Computed values

Formula	Space group	System	Theory	Calculated smallest direct gap [eV]	expt.
Ga₃B₃N₅As	Cm	-	r2SCAN meta-GGA	0.895	-
Ta₂O₅	Pbam	-	DFT (PBE)	3.001	Ta2O5 (Amm2): band gap 4.0 eV (powder, diffuse reflectance)
SnPtS2Se2	Pm	-	HSE06 hybrid DFT	1.037	-
Hf3TiO8	P2/m	on the lattice of Hf3ZrO8	revPBE	2.211	-
CdSbS₂Br	C2/m	-	HSE06@PBE	2.325	-
ordered Cd₀.₅Zn₀.₅Se	P3m1	-	DFT (PBEsol)	0.631	Cd0.5Zn0.5Se (alloy, F-43m): band gap 2.1 eV (experimental value quoted from Adachi's 2009 compilation)
LiAsSe₂	C2/m	-	HSE06@PBE	0.718	LiAsSe2 (Cc): band gap 1.06 eV (powder)
BeSiCSe	-	2D sheet, in the unit cell of BeSiCTe	HSE06 hybrid DFT	2.351	-
Li2Nb4O11	C2/m	at 6 GPa	HSE06 hybrid DFT	4.077	-
CdMgBr2I2	Pmm2	-	HSE06@PBE	3.334	-
KMgBi	P4/nmm	-	HSE06 hybrid DFT	1.086	band gap 0.02 eV (single crystal, 5.2 K, scanning tunnelling spectroscopy)
cubic perovskite CsSnF₃	-	-	HSE06+D3(BJ)	2.572	-
In₃GaAl₂P₆	P3m1	shear strain of +3.38% between the [112̄0] and [0001] directions	HSE06@PBE	1.594	-
ordered In₀.₅Sc₀.₂₅Al₀.₂₅N	P3m1	in the unit cell of In₂GaAlN₄	DFT (PBEsol)	0.969	-
Cd₄Zn₂Se₃Te₃	Cm	-3.6% uniaxial strain parallel to [010]	DFT (PBE)	0.297	-
Zn6STe5	Cm	-	HSE06@PBE	1.570	-
Cd3F2Br2Cl2	Fmmm	-0.5% uniaxial strain along [001]	HSE06@PBE	3.336	-
MgZn2SeTe2	P3m1	-	GW (G0W0 from PBE)	1.316	-
24R-SiC	R3m	-1.5% (0001) biaxial strain	DFT (PBEsol)	2.684	unstrained SiC (3C, F-43m): smallest direct gap 5.8 eV (X5v-X1c critical point transition, assigned with band calculation, reflectivity)
ordered PbS₀.₁₂₅Se₀.₈₇₅	Amm2	+1% uniaxial strain parallel to [100]	rev-vdW-DF2	0.321	-
4H-ZnS	-	+1.6% (0001) biaxial strain	r²SCAN+rVV10	2.400	unstrained ZnS (4H, P63mc): band gap 3.85 eV
PbSnSSe	Amm2	+1.6% uniaxial strain parallel to [100]	DFT-LDA	0.610	-
CdS	F4̄3m	in the unit cell of CdSe	GW (G0W0 from PBE)	1.476	unstrained CdS (zincblende, F-43m): band gap 2.4 eV (300 K, direct)
ordered AlP₀.₅As₀.₂₅Sb₀.₂₅	Pmm2	+0.5% uniaxial strain parallel to [100]	PBE+D3(BJ)+SOC	0.705	-